Mg3Bi2 in R-3c by GGA-PBEsol => bulk modulus 36 GPa [experiment: Mg3Bi2 (trigonal CaAl2Si2-type, P-3m1): bulk modulus 37 GPa (300 K, equation of state fit to powder XRD)]
Cr3Rh4 in C2/m by MACE-MPA-0 (machine-learned potential) => bulk modulus 183 GPa
GaMnNi3 in #15 by PET-OMat-S (machine-learned potential) => bulk modulus 143 GPa
CuGaS3Zn in #8 by HSEsol => bulk modulus 85 GPa
NbNi2Si2Ta in #31 by SevenNet-l3i5 (machine-learned potential) => bulk modulus 208 GPa
U3Ru2RhSn3 in P-6 by PET-OMat-S (machine-learned potential) => bulk modulus 125 GPa
Al2LaPd5 in #139 by GGA-PBEsol => bulk modulus 140 GPa
PbTi2SnO6 in Amm2 by MACE-MPA-0 (machine-learned potential) (remark: doubtful: it relaxed to a cell whose proportions differ from the given one's by over 8%) => bulk modulus 69 GPa
AlSiS3 in P-31m by r2SCAN+D3(BJ) => bulk modulus 42 GPa
VZn2Ga in P4/mmm by r²SCAN => bulk modulus 135 GPa
ordered Hg0.2Zn0.8Te in #44 by Stillinger-Weber (force field) => bulk modulus 50 GPa
H2HfTe in #160 by GGA-PBEsol => bulk modulus 99 GPa
Cs2Rb2SeTe in #74 by GGA-PBEsol => bulk modulus 13 GPa
GeHg2P4Si in #82 by LDA => bulk modulus 89 GPa
ZrCoCu2 in Fmmm by EAM (force field) (remark: doubtful: it relaxed to a cell whose proportions differ from the given one's by over 8%) => bulk modulus 134 GPa
IrNiSi in #129 by GGA-PBEsol => bulk modulus 263 GPa
HfIr3 in #221 by HSE => bulk modulus 308 GPa [experiment: bulk modulus 279 GPa (powder, high-pressure X-ray diffraction)]
Zr6MnSn2 in P-62m by r²SCAN => bulk modulus 111 GPa
Ba3Rh3CuIr2Sn6 in F222 by PET-MAD-S 1.6 (machine-learned potential) => bulk modulus 62 GPa
HfZr3S6Se2 in Cm by rVV10 => bulk modulus 38 GPa
Bi8Te3 in #166 by GFN1-xTB (tight binding) => bulk modulus 70 GPa
CaClSTl in #160 by r2SCAN+rVV10 => bulk modulus 28 GPa
ScZr7 in #71 by GGA-PBEsol => bulk modulus 89 GPa
IrSiTe in #14 by PET-OMat-S (machine-learned potential) => bulk modulus 131 GPa